DFT results

| formula | symmetry | case | experiment | method | average volume per atom [Å3/atom] |
|---|---|---|---|---|---|
| wurtzite GaSb | P63mc | - | - | MACE-MPA-0 (machine-learned potential) | 30 |
| tetragonal Ba2BiNbO6 | P4/mmm, no. 123 | - | - | SevenNet-0 (machine-learned potential) | 16 |
| monoclinic NbW2MoSi8 | P2/m, no. 10 | +2.25% biaxial strain parallel to (010) | - | PET-MAD-S 1.6 (machine-learned potential) | 14 |
| orthorhombic BaSrZrTiO6 | Pmmm, no. 47 | under an applied pressure of 8 GPa | - | rigid-ion Morse (force field) | 13 |
| hexagonal AlN | P63/mmc, no. 194 | +0.75% axial strain in the [11-20] direction | unstrained AlN (P63mc): volume 10.43 Å³/atom (diffraction) | PBEsol+D3 | 8 |
| CsIF2 | R-3m | - | - | PBE+D3(BJ) | 28 |
| monoclinic HfTiV2O8 | Pm, no. 6 | -1% biaxial strain parallel to (001) | - | PET-OMat-S (machine-learned potential) | 18 |
| rhombohedral Hf3Ti3N4 | R32, no. 155 | under an applied pressure of 4 GPa | - | r2SCAN | 12 |
| tetragonal Nb5Se4 | I4/m, no. 87 | - | - | PET-OMat-S (machine-learned potential) | 19 |
| rhombohedral BiFeO3 | R3c, no. 161 | +1.5% biaxial strain parallel to (0001) | unstrained BiFeO3 (R3c): volume 12.46 Å³/atom (298 K, diffraction) | PBEsol | 12 |
| tetragonal PbZrO3 | P4mm, no. 99 | -0.75% biaxial strain parallel to (001) | unstrained PbZrO3 (Pbam): volume 14.25 Å³/atom (300 K, diffraction) | PET-MAD-S 1.6 (machine-learned potential) | 14 |
| B2 PdAl | - | under an applied pressure of 10 GPa | - | PBEsol | 14 |
| sphalerite (ZnS) | - | -3.6% biaxial strain parallel to (001) | unstrained ZnS (F-43m): volume 19.78 Å³/atom (diffraction) | Stillinger-Weber (force field) | 19 |
| La2AgInSb4 | P-4m2 | at 6 GPa | - | r2SCAN | 26 |
| CuPt-ordered InGaAs2 | R3m | - | - | PBEsol | 26 |
| monoclinic InGa3Al2N6 | Cm, no. 8 | -1.5% biaxial strain parallel to (001) | - | SevenNet-0 (machine-learned potential) | 12 |